Simulation summary

crystal  space group  system  measured  method  remark  result
Ca3C12BrF  P3m1  -  -  r²SCAN+rVV10  -  volume 12.7 Å³/atom
ramsdellite TiO2  Pnma  -  TiO2 (anatase, I41/amd): smallest direct gap 3.5 eV  HSE06  -  theoretical least direct gap 4.28 eV
Pd2ZnCdSm4O12  P-1  -  -  DD-r²SCANH  4f levels left out  excess of the least direct gap over the band gap by DD-r2SCANH 0.00 eV
TlCu7Pd24S14  Cm  (001) surface  -  r²SCAN  on the TlPd2 side of (001), next to Pd  barrier to splitting adsorbed H2 in r2SCAN 0.34 eV; transition-state energy for splitting H2 in r2SCAN -0.16 eV; energy of H2's fragments side by side in r2SCAN -0.32 eV
Ga2Al2Ge4TeSe3  R3m  -  -  HSE06  -  theoretical band gap 1.18 eV
NaHfO5As(100) surface  C2/c  -  -  r²SCAN  -  surface energy 0.69 J/m2
Al3Ga8MgCa11Si12AsN36(1-10) surface  P1  -  -  r²SCAN  -  surface energy 1.74 J/m2
InSi32Sb8  R-3m  -  -  r²SCAN  -  share of the equilibrium shape on its main form of face 85 %; flatness of the equilibrium shape 11.15; elongation of the equilibrium shape 1
ZrRu3C  Pm-3m  -  -  r²SCAN  -  theoretical band gap 0.00 eV
Ru2Sr3O9(01-15) surface  R-3m  -  -  r²SCAN  -  surface energy 0.56 J/m2
Zr2Ga  P63/mmc  -  Zr2Ga (I4/mcm): formation enthalpy -160 kJ/mol (give or take 0.022, by direct synthesis calorimetry)  r²SCAN  -  formation energy -0.49 eV/atom
CsSbS2  C2/c  Sn on Sb's site  -  r²SCAN+rVV10, against HSE06's band edges  -  defect's acceptor level, above the valence-band top 1.23 eV; defect's deepest level, from the nearer band edge 1.23 eV
TaTiSc4C5(10-1) surface  Cm  -  -  r²SCAN  -  surface energy 1.64 J/m2
HfPdS2  P3m1  V_S^0, under sulfur-rich conditions  -  r²SCAN+rVV10  -  formation energy 0.80 eV
Lu2Ca6O9  P-3m1  -  -  r²SCAN  -  formation energy -3.37 eV/atom
Sc2SeS(10-17) surface  R-3m  -  -  LDA  -  work function 3.64 eV
CoLaSi3  I4mm  -  -  r²SCAN  -  shear modulus 76 GPa; Young's modulus 188 GPa
TaW2N3  P3121  -  -  r²SCAN, with faces that a learned potential relaxed and DFT didn't  -  formation energy of a 5 nm particle, from slabs that a learned potential relaxed and DFT didn't -0.406 eV per atom
YLa3O6  R-3  -  -  HSE06  -  theoretical least direct gap 5.39 eV; density 5.75 g/cm³; energy above competing phases 1 meV/atom
Be9C3N2  Pnnm  -  -  r²SCAN  -  volume 6.8 Å³/atom
Ni2NaSbTe2  P6_3/mmc  -  -  r²SCAN  -  net magnetic moment 0.00 μB/atom
AlPrLi2O4  I-42m  -  -  LDA  4f moments left out  net magnetic moment 0.00 μB/atom
AlInS2  P6_3mc  Cd_In  -  the study of a defect (r²SCAN+rVV10, against HSE06's band edges)  -  defect's formation energy in mid-gap, under the growth that favours it 1.16 eV
Cu3S2  Ia-3  -  -  r²SCAN  -  volume 15.6 Å³/atom